cubic potassium silver fluoride (KAgF2) (space group Fd-3m) | HSE | computed direct gap Eg^dir: 3.76 eV
orthorhombic uranium oxide (U3O8) (space group Cmmm) | r2SCAN+U | computed direct gap Eg^dir: 1.32 eV
triclinic CdAl2SeS3 (space group P1) | HSE | computed direct gap Eg^dir: 3.68 eV
cubic CsCdBr3 | HSEsol | computed direct gap Eg^dir: 2.32 eV | crystal density: 4.92 g/cc [experiment: CsCdBr3 (P63/mmc): optical gap 4.1 eV (experimental value quoted from earlier work); CsCdBr3 (hexagonal, P63/mmc): density 4.77 g/cm³]
monoclinic Cr7Se9Cl3 (space group Cm) | r²SCAN | computed direct gap Eg^dir: 0.56 eV
rhombohedral Ag3BiS2Br2 (space group R-3m) | HSE | computed direct gap Eg^dir: 1.70 eV
orthorhombic rubidium mercury selenide (Rb2HgSe2) (space group Ibam) | HSE | computed direct gap Eg^dir: 2.23 eV
rhombohedral calcium lutetium copper telluride (CaLuCuTe3) (space group R3m) | HSE | computed direct gap Eg^dir: 2.31 eV